DFT-HSE06 predicts that CsNiF3 (space group #221) has a volume per atom of 14.8 Å^3/atom. Experimentally, CsNiF3 (P63/mmc) has a volume of 17.60 Å³/atom (diffraction).
HSE06+D3 predicts that BSF (space group #186) has a volume per atom of 13.5 Å^3/atom.
r2SCAN+U predicts that rutile FeO2 has a volume per atom of 10.1 Å^3/atom. Experiment gives FeO2 (P1) a volume of 14.21 Å³/atom (diffraction).
DFT-HSE06 gives Ba2CuNSe (space group #123) a volume per atom of 24.3 Å^3/atom.
DFT-HSE06 gives BaLaNb2O3N3 (space group #1) a volume per atom of 13.7 Å^3/atom.
DFT-PBEsol predicts that RuCu2Al4 (space group #166) has a volume per atom of 14.1 Å^3/atom.
DFT-r2SCAN gives LiTiS2 (space group #194) a volume per atom of 16.0 Å^3/atom. As measured, LiTiS2 (P-3m1) has a volume of 16.03 Å³/atom (diffraction).
r2SCANh predicts that SnGeS2 (space group #26) has a volume per atom of 23.7 Å^3/atom.
r2SCANh predicts that GeSi4As4 (space group I-4) has a volume per atom of 21.9 Å^3/atom.
r2SCAN+rVV10 predicts that PtGeIrAsS2 (space group #7) has a volume per atom of 16.6 Å^3/atom.
r2SCAN+rVV10 predicts that InGeSe (space group R-3m) has a volume per atom of 27.3 Å^3/atom.
r2SCAN+rVV10 gives Ba4Al4SnSi3 (space group #187) a volume per atom of 28.7 Å^3/atom.